Simulation summary

Q: What does GW (G0W0@PBEsol) give for BiSbSe$_{2}$Te (space group R3m) (remark: doubtful: the gap is so narrow that the bands may be crossed or inverted)?
A: The theoretical lowest direct bandgap is 0.072 eV.
In experiments on BiSbSe2Te (tetradymite solid solution, R-3m), the band gap is 0.3 eV (77 K, scanning tunneling spectroscopy).

Task: estimate the SevenNet-l3i5 (machine-learned potential) result for Pb2Ga2Te5 (space group Cm) (remark: without LO-TO splitting).
Answer: highest phonon wavenumber at q = 0 (without LO–TO splitting) 218 cm^-1